Computed values

r2SCAN meta-GGA gives MoPt2Cu (P4/mmm) a density of states within about 0.2 eV of the Fermi level of 0.507 states/eV per atom, a mean Fermi velocity of 5.626 10⁵ m/s, a Drude plasma energy (mean over directions) of 6.127 eV, a Drude plasma energy (in the basal plane) of 6.301 eV, a Drude plasma energy (along c) of 5.766 eV and a resistivity times mean free path, ρλ (mean over directions) of 8.991 10⁻¹⁶ Ω m².

DD-RSH-CAM gives Ga2SiSe (I-42d) (on the lattice of Ga2SiTe) a theoretical band gap of 1.13 eV.

r2SCAN meta-GGA predicts that InGa2P2Sb (Imm2) (-1.5% strain applied along the [010] axis) has an energy relative to the unstrained cell of 1.887 meV/atom and a uniaxial stress, positive in tension of -1.646 GPa.

MS2 gives ScNaSe2 (R3m) a theoretical band gap of 1.85 eV.

rSCAN predicts that TaWN (P31m) (keeping the TaNbN lattice) has a density of states within about 0.2 eV of the Fermi level of 0.451 states/eV per atom.

DFT (PBEsol) predicts that BaLaZn2Si2 (P-3m1) has a density of states within about 0.2 eV of the Fermi level of 0.634 states/eV per atom, a shear modulus (Hill average) of 43.47 GPa, a Young's modulus (Hill average) of 106.2 GPa, an elastic constant C11 of 138.6 GPa, an elastic constant C12 of 31.98 GPa and an elastic constant C13 of 35.56 GPa.

DFT (PBEsol) gives LaCoNiAs2 (I-4m2) (-1% strain applied along the [001] axis) a mean transverse strain of 0.326 %.

HSE06 hybrid DFT predicts that MgZnO2 (R3m) (+1.2% biaxial strain in the (10-10) plane) has a theoretical smallest direct gap of 3.170 eV. In experiments on MgZnO2 (alloy, P63mc), the band gap is 4.5 eV (film).

DFT (PBEsol) predicts that Sr3Bi2 (P-3m1) has a lowest optical phonon at the zone centre (negative if imaginary) of 55.47 cm⁻¹, a mean lattice thermal conductivity at 300 K of 1.274 W/(m K), a lattice thermal conductivity across the c axis at 300 K of 1.272 W/(m K), a lattice thermal conductivity along the c axis at 300 K of 1.277 W/(m K) and a mean lattice thermal conductivity at 300 K with a single isotope of each element of 1.275 W/(m K).

TM predicts that rutile HfO2 (ε_biax = -2% in the (001) plane) has a theoretical band gap of 4.06 eV. In experiments on unstrained HfO2 (phase not stated), the band gap is 5.8 eV (approximate).

DFT (PBEsol) gives MgZnCuInS4 (I-4) an electron effective mass of 0.15 electron masses.

AK13 predicts that Ba3SiSe3SO (Cm) (remark: doubtful) has an electron effective mass of 0.88 electron masses.

r2SCAN meta-GGA predicts that TiS (P63/mmc) (-2.4% uniaxial strain along [1-100]) (remark: without LO-TO splitting) has a highest zone-center phonon of 348 cm⁻¹.

r2SCAN meta-GGA predicts that PtCu (Pmma) has a volume of 13.4 Å³ per atom.

BEEF-vdW gives HfSn2Se6 (R-3) (+3.6% strain applied along the [11-20] axis) an energy relative to the unstrained cell of 7.891 meV/atom and a uniaxial stress, positive in tension of 2.348 GPa.

TPSS gives HfNb (P2_1/m) a density of states within about 0.2 eV of the Fermi level of 1.354 states/eV per atom and a mean Fermi velocity of 2.915 10⁵ m/s.